[PBE0@PBE] MgPbSSe (R3m), (11-20) surface, 4.0 Å film: ionization potential = 6.3 eV
[HSE06@PBE] SiGe(001) surface (C2/m), 6.7 Å film, hydrogen-capped: ionization potential = 5.4 eV
[PBE+D3(BJ)] Hf2ZrSe6 (C2/m), 2D sheet, 2 layers: ionization potential = 5.4 eV
[PW91] wurtzite gallium(III) arsenide(11-20) surface, 8.0 Å film: ionization potential = 5.2 eV [experimental value: GaAs (F-43m): ionisation energy 5.4 eV (clean surface prepared in UHV, approximate)]
[PBE] Zn3SSe2(10-10) surface (P63mc), 3.4 Å film: ionization potential = 5.7 eV
[LDA] InGaSe2 (P63mc), 2D sheet, 2 layers (remark: doubtful): ionization potential = 5.5 eV
[PBE+D3(BJ)] HfSnS4 (C2/m), 2D sheet, 2 layers: ionization potential = 6.5 eV
[PBE] pseudobrookite-type magnesium dititanate(001) surface, 15.2 Å film: ionization potential = 6.1 eV
[vdW-DF] In3AlGa2S3Se3, Te substituting for Se in a sheet, 1 in 9 (remark: doubtful): ionization potential = 5.3 eV
[PBE] SnGe(110) surface (F-43m), 8.8 Å film, hydrogen-capped: ionization potential = 4.5 eV
[PBE] SnO2, (001) film, about 8 Å thick, with V for the outermost Sn: ionization potential = 5.2 eV
[HSE06@PBE] orthorhombic zinc monoarsenide(100) surface, 8.6 Å film: ionization potential = 5.4 eV
[PBE0@PBE] InGa2As3(100) surface (Imm2), 8.1 Å film: ionization potential = 5.6 eV
[WC] Ge2STe(010) surface (Cm), 4.0 Å film: ionization potential = 4.9 eV
[LDA] wurtzite AlN (P63mc), (10-10) surface, 10.7 Å film: ionization potential = 5.9 eV [experimental value: AlN (P63mc): ionisation energy 9.5 eV (air-exposed epitaxial film, unchanged after sputter and anneal, synchrotron ARUPS)]
[HSE06] Ga2SeS, sheet (remark: doubtful): ionization potential = 6.5 eV
[PBEsol+D3(BJ)] zinc-blende ZnSe (F-43m), (110) surface, 10.1 Å film: ionization potential = 5.7 eV [experimental value: ionisation energy 6.82 eV ((110) face)]
[PBE+D3(BJ)] CdI2-type platinum(IV) selenide, 2D sheet, 1 layer: ionization potential = 5.6 eV
[revPBE] InGaSSe (R3m), sheet, 1 layer: ionization potential = 5.8 eV
[HSE06] γ-cuprous bromide(110) surface, 6.1 Å film: ionization potential = 6.3 eV
[HSE06@PBE] SnSSe, sheet (remark: doubtful): ionization potential = 6.5 eV
[vdW-DF-cx] HfSSe (P3m1), sheet, 2 layers (remark: doubtful): ionization potential = 5.5 eV
[HSE06@PBE] HfZrO4 (I41/a), (110) surface, 7.1 Å film: ionization potential = 6.9 eV
[r2SCAN] RuPdGe2(100) surface (P21), 4.8 Å film: ionization potential = 4.7 eV